Simulation summary

MACE-MPA-0 (machine-learned potential) predicts that NaCl-type sodium bromide has a polycrystalline P-wave velocity of 3.305 km s⁻¹, a vt (polycrystal) of 1.916 km s⁻¹ and an elastic Debye temperature θD of 209.5 K. When it is measured, the longitudinal speed of sound is 3.357 km/s (rock salt, 298 K, Hill average of single-crystal elastic constants, ultrasonic pulse), the transverse speed of sound is 1.885 km/s (298 K) and the Debye temperature is 224 K (NaCl structure, from elastic constants, near 0 K).
DFT-r2SCAN predicts that calcium disilicide (P4₁32, cubic) has a polycrystalline P-wave velocity of 6.388 km s⁻¹, a vt (polycrystal) of 3.149 km s⁻¹ and an elastic Debye temperature θD of 378.9 K.
MACE-MPA-0 (machine-learned potential) gives B1 lead sulphide a polycrystalline P-wave velocity of 3.387 km s⁻¹, a vt (polycrystal) of 1.861 km s⁻¹ and an elastic Debye temperature θD of 205.2 K. Experimentally, it has a longitudinal speed of sound of 3460 m/s (NaCl type), a transverse speed of sound of 1910 m/s (NaCl type) and a Debye temperature of 227 K (cubic, single crystal).
DFT-PBEsol predicts that B20 cobalt monosilicide (P2₁3, cubic) has a polycrystalline P-wave velocity of 7.779 km s⁻¹, a vt (polycrystal) of 4.318 km s⁻¹ and an elastic Debye temperature θD of 651.0 K. When CoSi (P213) is measured, the Debye temperature is 625 K (B20, from elastic constants).
MACE-MPA-0 (machine-learned potential) gives cubic niobium(III) nitride (constrained to the ZrN lattice) a polycrystalline P-wave velocity of 5.394 km s⁻¹, a vt (polycrystal) of 2.406 km s⁻¹ and an elastic Debye temperature θD of 350.7 K. Measurements on unstrained NbN (Fm-3m) find a Debye temperature of 363 K (calorimetric, heat capacity). Measurements on unstrained NbN (hexagonal epsilon-NbN, P63/mmc) find a longitudinal speed of sound of 8.77 km/s (ceramic, 300 K, ultrasonic interferometry) and a transverse speed of sound of 4.91 km/s (ceramic, 300 K, ultrasonic interferometry).
DFT (LDA) predicts that tin monotelluride (P6₃/mmc, hexagonal) (starting from the NiAs-type structure) has a polycrystalline P-wave velocity of 3.347 km s⁻¹, a vt (polycrystal) of 1.796 km s⁻¹ and an elastic Debye temperature θD of 190.0 K. Measurements on SnTe (Fm-3m) find a longitudinal speed of sound of 3005 m/s and a transverse speed of sound of 1750 m/s (ultrasonic pulse echo). Measurements on SnTe (phase not stated) find a Debye temperature of 132 K (85 to 250 K, from 119Sn recoil-free fraction, Debye model, Mössbauer recoil-free fraction).
SevenNet-0 (machine-learned potential) predicts that gamma-copper monobromide (F4̄3m, cubic) has a polycrystalline P-wave velocity of 3.521 km s⁻¹, a vt (polycrystal) of 1.257 km s⁻¹ and an elastic Debye temperature θD of 149.2 K. When CuBr (F-43m) is measured, the longitudinal speed of sound is 3.33 km/s (single crystal, low temperature, resonant Brillouin scattering) and the Debye temperature is 207 K (300 K).
WC predicts that hexagonal diamond Si (P63/mmc) has a polycrystalline P-wave velocity of 8.680 km s⁻¹, a vt (polycrystal) of 5.112 km s⁻¹ and an elastic Debye temperature θD of 620.5 K. Experiment gives Si (3-layer polytype, Fd-3m) a Debye temperature of 625 K (calorimetric, fitted where Cm = half of 3R). Experiment gives Si (Fd-3m) a longitudinal speed of sound of 9.2 km/s and a transverse speed of sound of 5.84 km/s.
MACE-MPA-0 (machine-learned potential) gives antiperovskite ZnCNi₃ a polycrystalline P-wave velocity of 5.871 km s⁻¹, a vt (polycrystal) of 2.956 km s⁻¹ and an elastic Debye temperature θD of 449.4 K.
DFT-PBEsol gives Nb₄CN₃ (Pm3̄m, cubic) a polycrystalline P-wave velocity of 8.291 km s⁻¹, a vt (polycrystal) of 4.648 km s⁻¹ and an elastic Debye temperature θD of 700.7 K.
DFT-PBEsol predicts that copper (remark: doubtful) has a polycrystalline P-wave velocity of 5.287 km s⁻¹, a vt (polycrystal) of 2.564 km s⁻¹ and an elastic Debye temperature θD of 382.6 K. In experiments on it, the longitudinal speed of sound is 4660 m/s, or 4.66 km/s (sheet, grade M-1, acoustic wave velocities), the transverse speed of sound is 2.325 km/s (polycrystal, 295 K) and the Debye temperature is 315 K (fcc, 298 K).
rigid-ion Morse (force field) predicts that ordered Mg₂Ge₀.₅Si₀.₅O₄ (F4̄3m, cubic) has a polycrystalline P-wave velocity of 8.729 km s⁻¹, a vt (polycrystal) of 4.816 km s⁻¹ and an elastic Debye temperature θD of 740.6 K.
PET-MAD-S 1.6 (machine-learned potential) predicts that GaSc₃C (Pm3̄m, cubic) has a polycrystalline P-wave velocity of 7.521 km s⁻¹, a vt (polycrystal) of 4.732 km s⁻¹ and an elastic Debye temperature θD of 595.1 K.
DFT-PBE predicts that L12 Au₃Ni has a polycrystalline P-wave velocity of 3.224 km s⁻¹, a vt (polycrystal) of 1.091 km s⁻¹ and an elastic Debye temperature θD of 145.5 K.
DFT-PBE predicts that YPtSb (F-43m) has a polycrystalline P-wave velocity of 4.165 km s⁻¹, a vt (polycrystal) of 2.258 km s⁻¹ and an elastic Debye temperature θD of 259.6 K. Experimentally, it has a longitudinal speed of sound of 4.409 km/s (polycrystal, 92.4% dense, ultrasonic pulse echo), a transverse speed of sound of 2.512 km/s (polycrystal, 92.4% dense, ultrasonic pulse echo) and a Debye temperature of 283 K (polycrystal, 92.4% dense, from elastic constants, from ultrasonic pulse-echo speeds of sound).
SevenNet-l3i5 (machine-learned potential) gives Cu3Au-type Au₃Pd a polycrystalline P-wave velocity of 3.375 km s⁻¹, a vt (polycrystal) of 1.288 km s⁻¹ and an elastic Debye temperature θD of 167.8 K.
GFN1-xTB (tight binding) gives zinc-blende SiGe (F-43m) a polycrystalline P-wave velocity of 5.964 km s⁻¹, a vt (polycrystal) of 3.290 km s⁻¹ and an elastic Debye temperature θD of 383.0 K.
PET-OMat-S (machine-learned potential) gives BiTlO₃ (Pm3̄m, cubic) a polycrystalline P-wave velocity of 4.141 km s⁻¹, a vt (polycrystal) of 2.303 km s⁻¹ and an elastic Debye temperature θD of 302.1 K.
PET-OMat-S (machine-learned potential) predicts that Ag₂Mg (Fd3̄m, cubic) has a polycrystalline P-wave velocity of 3.639 km s⁻¹, a vt (polycrystal) of 1.617 km s⁻¹ and an elastic Debye temperature θD of 200.5 K.
PET-OMat-S (machine-learned potential) gives CoZnCr4O8 (F-43m) a polycrystalline P-wave velocity of 7.463 km s⁻¹, a vt (polycrystal) of 4.026 km s⁻¹ and an elastic Debye temperature θD of 603.4 K.
PET-OMat-S (machine-learned potential) gives spinel CdIn2Se4 (Fd-3m) a polycrystalline P-wave velocity of 3.519 km s⁻¹, a vt (polycrystal) of 1.591 km s⁻¹ and an elastic Debye temperature θD of 176.4 K.
DFT-PBE predicts that ReMo (Pm3̄m, cubic) has a polycrystalline P-wave velocity of 5.567 km s⁻¹, a vt (polycrystal) of 2.855 km s⁻¹ and an elastic Debye temperature θD of 383.0 K. Experimentally, Mo0.5Re0.5 (alloy, β (bcc), Im-3m) has a Debye temperature of 320 K (calorimetric).
PET-OMat-S (machine-learned potential) predicts that Cr₂ZnTe₄ (Fd3̄m, cubic) has a polycrystalline P-wave velocity of 3.652 km s⁻¹, a vt (polycrystal) of 1.902 km s⁻¹ and an elastic Debye temperature θD of 212.0 K.
GFN1-xTB (tight binding) gives titanium(III) nitride a polycrystalline P-wave velocity of 8.130 km s⁻¹, a vt (polycrystal) of 4.256 km s⁻¹ and an elastic Debye temperature θD of 676.8 K. Experiment gives it a longitudinal speed of sound of 9.4 km/s (Brillouin scattering), a transverse speed of sound of 5.72 km/s (Brillouin scattering) and a Debye temperature of 650 K.